[HSEsol] niobium pentoxide (I4/mmm, #139): calculated bandgap = 2.30 eV; vs lab value: Nb2O5 (phase not stated): band gap = 3.4 eV (n-type)
[WC] GdLaO3 (P3m1): calculated bandgap = 3.33 eV
[HSE03] Sn5MgO6 (P4mm, #99), cell parameters taken from CdSn5O6: calculated bandgap = 1.14 eV
[vdW-DF-C09] ordered Mg0.5Zn0.5O (P3m1, #156), -3% uniaxial strain parallel to [0001]: calculated bandgap = 1.87 eV; vs lab value: Mg0.5Zn0.5O (alloy, P63mc): band gap = 4.5 eV (film)
[PBE+rVV10L] Ga3AsSb2 (Imm2, #44), -0.8% uniaxial strain parallel to [100]: calculated bandgap = 0.00 eV
[GGA-PBE] MnKCsH6 (F-43m, #216): calculated bandgap = 2.66 eV
[rSCAN] ordered WS1.5Se0.5, 2D form: calculated bandgap = 1.85 eV
[GW (G0W0@PBEsol)] GaAlAsSb (R3m), +2% uniaxial strain along [0001]: calculated bandgap = 0.89 eV